First-principles data

Compound	Symmetry	Case	experimental value	Method	Remark	Result
AgBr	-	freestanding sheet	-	PBEsol	-	energy of formation -0.36 eV/atom
VSnS3Se	P21/m	-	-	PBE+D3(BJ)	-	shortest distance from Sn to its first shell of neighbours 2.541 Å; longest distance from Sn to its first shell of neighbours 2.715 Å
rhombohedral MgPbS$_2$	R3m, rhombohedral	-	-	MACE-MPA-0 (machine-learned potential)	-	elastic constant C11 49.50 GPa; elastic constant C12 30.36 GPa; elastic constant C13 24.59 GPa; elastic constant C33 69.88 GPa; elastic constant C44 -3.04 GPa
zinc-blende GaP	F-43m, cubic	-	band gap 2.25 eV (zincblende, indirect)	PBEsol	-	theoretical band gap 1.50 eV
monoclinic Nb$_2$O$_9$Pb$_3$Zr	Pm, monoclinic	-	-	PBEsol	-	volume 13.6 Å³/atom
hexagonal C$_4$LuRu$_6$Y	P6/mmm, hexagonal	-	-	PBE	-	density of states within about 0.4 eV of the Fermi level 0.466 states/eV per atom
CsCl-type RuTi	-	[001] axis strained uniaxially by +2%	unstrained RuTi (Pm-3m): volume 14.42 Å³/atom (diffraction)	PBEsol	-	volume 14.3 Å³/atom
trigonal ordered In$_{0.25}$Al$_{0.75}$N	P3m1, trigonal	-	-	PBE	-	volume 11.9 Å³/atom
rhombohedral GaInO$_3$	R3c, rhombohedral	+1.5% biaxial strain parallel to (11-20)	-	PBE	-	mean electron mass 0.16 m_e
trigonal Al$_{10}$NbTi	P312, trigonal	-	-	PET-OMat-S (machine-learned potential)	-	energy of formation -0.21 eV/atom
hcp Ag	P6$_3$/mmc, hexagonal	-	-	revPBE+D3(BJ)	doubtful	mean Fermi velocity 13.19 10⁵ m/s
γ-N$_4$Si$_3$	-	[001], [110] shear strain component = +1.8%	unstrained N4Si3 (γ, spinel, Fd-3m): band gap 5.05 eV	HSE06@PBE	-	theoretical smallest direct gap 4.477 eV